Calculated properties

Rb2SiH6 (space group Fm-3m), in the unit cell of Cs2SiH6 by DFT-HSE06 → ν_VRH 0.186, polycrystalline longitudinal sound velocity 2.867 km/s, polycrystalline shear wave velocity 1.780 km/s, elastic-constant Debye temperature TD 226.0 K
Li3BiO4 (space group I-43m), in the unit cell of Li3NbO4 by DFT-r2SCAN → ν_VRH 0.299, polycrystalline longitudinal sound velocity 5.776 km/s, polycrystalline shear wave velocity 3.093 km/s, elastic-constant Debye temperature TD 489.9 K
half-Heusler NbIrGe by DFT (LDA) → ν_VRH 0.331, polycrystalline longitudinal sound velocity 5.335 km/s, polycrystalline shear wave velocity 2.681 km/s, elastic-constant Debye temperature TD 346.7 K
PtNi3Al4 (space group Im-3m) by DFT-r2SCAN → ν_VRH 0.334, polycrystalline longitudinal sound velocity 5.863 km/s, polycrystalline shear wave velocity 2.924 km/s, elastic-constant Debye temperature TD 420.7 K
ZrCu4Ga (space group F-43m) by DFT-r2SCAN → ν_VRH 0.432
ZrCu4Cd (space group F-43m), in the unit cell of ZrCu4Zn by DFT-HSE06 → ν_VRH 0.294, polycrystalline longitudinal sound velocity 5.331 km/s, polycrystalline shear wave velocity 2.881 km/s, elastic-constant Debye temperature TD 397.9 K
Cu3Au-type HfPt3 by DFT-r2SCAN → ν_VRH 0.294, polycrystalline longitudinal sound velocity 4.599 km/s, polycrystalline shear wave velocity 2.484 km/s, elastic-constant Debye temperature TD 327.3 K
RbIF (space group I4/mmm) by DFT-r2SCAN (remark: doubtful: two programs disagree under PBEsol) → ν_VRH 0.391
Ca3ZnO (space group Pm-3m) by BEEF-vdW → ν_VRH 0.217, polycrystalline longitudinal sound velocity 5.387 km/s, polycrystalline shear wave velocity 3.239 km/s, elastic-constant Debye temperature TD 374.4 K
Nb (space group Fd-3m) by BLYP → ν_VRH 0.394, polycrystalline longitudinal sound velocity 5.099 km/s, polycrystalline shear wave velocity 2.137 km/s, elastic-constant Debye temperature TD 266.6 K; vs measured: Nb (Im-3m): longitudinal speed of sound 4.986 km/s (298 K, quasi-isotropic), transverse speed of sound 2092 m/s (293 K); Nb (bcc, Im-3m): Poisson's ratio 0.397; Nb (phase not stated): Debye temperature 275 K (mostly from low-temperature calorimetry)
SrGeCl6 (space group Fm-3m) by DFT-r2SCAN → ν_VRH 0.343
Cr2RhPt (space group Cmmm), in the unit cell of V2RhPt by DFT-r2SCAN → ν_VRH 0.243, polycrystalline longitudinal sound velocity 5.167 km/s, polycrystalline shear wave velocity 3.011 km/s, elastic-constant Debye temperature TD 415.3 K
Cs2PdH6 (space group Fm-3m), on the lattice of Rb2PdH6 by DFT-PBEsol → ν_VRH 0.410, polycrystalline longitudinal sound velocity 2.743 km/s, polycrystalline shear wave velocity 1.072 km/s, elastic-constant Debye temperature TD 141.4 K
Zn3SnS4 (space group Pm-3m) by DFT-PBEsol → ν_VRH 0.296, polycrystalline longitudinal sound velocity 5.149 km/s, polycrystalline shear wave velocity 2.772 km/s, elastic-constant Debye temperature TD 353.6 K
V6RhPd (space group Pm-3) by DFT-HSE06 → ν_VRH 0.296, polycrystalline longitudinal sound velocity 6.896 km/s, polycrystalline shear wave velocity 3.710 km/s, elastic-constant Debye temperature TD 520.5 K
Mg4Se3S (space group P-43m) by DFT-r2SCAN → ν_VRH 0.342, polycrystalline longitudinal sound velocity 5.062 km/s, polycrystalline shear wave velocity 2.478 km/s, elastic-constant Debye temperature TD 282.1 K
CoPd4Zn (space group P4/mmm) by DFT-PBEsol → ν_VRH 0.342, polycrystalline longitudinal sound velocity 5.049 km/s, polycrystalline shear wave velocity 2.475 km/s, elastic-constant Debye temperature TD 346.2 K
MnAuIn (space group I4mm) by DFT-PBEsol → ν_VRH 0.357, polycrystalline longitudinal sound velocity 3.341 km/s, polycrystalline shear wave velocity 1.578 km/s, elastic-constant Debye temperature TD 204.4 K
Sr2CdSeO6 (space group Fm-3m) by DFT-r2SCAN → ν_VRH 0.302, polycrystalline longitudinal sound velocity 6.136 km/s, polycrystalline shear wave velocity 3.268 km/s, elastic-constant Debye temperature TD 464.2 K
gray tin (Sn) by DFT-PBEsol → ν_VRH 0.279, Vickers hardness predicted by an empirical model 3.324 GPa, polycrystalline longitudinal sound velocity 3.557 km/s, polycrystalline shear wave velocity 1.968 km/s, elastic-constant Debye temperature TD 200.2 K; vs measured: Debye temperature 210 K (gray); Sn (I41/amd): Poisson's ratio 0.36, longitudinal speed of sound 3.32 km/s (polycrystal, 295 K), transverse speed of sound 1670 m/s (298 K, rolled); Sn (phase not stated): Knoop hardness 7.1 kgf/mm² (polycrystal, 100 g load)
Sn3SeTe2 (space group P-3m1), in the unit cell of Ge3SeTe2 by r2SCAN+rVV10 → ν_VRH 0.334
Rb3CrH6 (space group Fm-3m) by DFT-r2SCAN → ν_VRH 0.247, polycrystalline longitudinal sound velocity 3.688 km/s, polycrystalline shear wave velocity 2.137 km/s, elastic-constant Debye temperature TD 273.5 K
BaPbGe2O6 (space group Fm-3m), in the unit cell of SrPbGe2O6 by DFT-r2SCAN → ν_VRH 0.240, polycrystalline longitudinal sound velocity 6.869 km/s, polycrystalline shear wave velocity 4.015 km/s, elastic-constant Debye temperature TD 592.2 K
CsFeF6 (space group R-3m) by DFT-PBEsol (remark: doubtful: two programs disagree under PBEsol) → ν_VRH 0.328
Mg4La4CdHg3In4 (space group P-43m) by DFT-HSE06 → ν_VRH 0.369, polycrystalline longitudinal sound velocity 3.104 km/s, polycrystalline shear wave velocity 1.413 km/s, elastic-constant Debye temperature TD 159.4 K
Zn4N (space group Pm-3m) by vdW-DF-cx → ν_VRH 0.356, polycrystalline longitudinal sound velocity 4.802 km/s, polycrystalline shear wave velocity 2.269 km/s, elastic-constant Debye temperature TD 316.2 K
TiIr7 (space group Fm-3m) by DFT-PBEsol → ν_VRH 0.244, polycrystalline longitudinal sound velocity 5.625 km/s, polycrystalline shear wave velocity 3.272 km/s, elastic-constant Debye temperature TD 447.9 K
Zn4C (space group Pm-3m) by DFT-PBEsol → ν_VRH 0.447
ReMn2Ga (space group Fm-3m) by AM05 → ν_VRH 0.320, polycrystalline longitudinal sound velocity 5.938 km/s, polycrystalline shear wave velocity 3.058 km/s, elastic-constant Debye temperature TD 445.1 K
Y3ZrO (space group Pm-3m) by DFT (LDA) → ν_VRH 0.285
MgZr3N (space group Pm-3m) by vdW-DF-cx → ν_VRH 0.272, polycrystalline longitudinal sound velocity 6.361 km/s, polycrystalline shear wave velocity 3.561 km/s, elastic-constant Debye temperature TD 448.3 K
B3 AlSb by DFT-r2SCAN → ν_VRH 0.257, Vickers hardness predicted by an empirical model 4.886 GPa, polycrystalline longitudinal sound velocity 4.869 km/s, polycrystalline shear wave velocity 2.783 km/s, elastic-constant Debye temperature TD 297.8 K; vs measured: Poisson's ratio 0.268 (isotropic average of measured elastic constants), Knoop hardness 4 GPa, longitudinal speed of sound 4.85 km/s (298 K), transverse speed of sound 2.84 km/s, Debye temperature 292 K (referred to 0 K)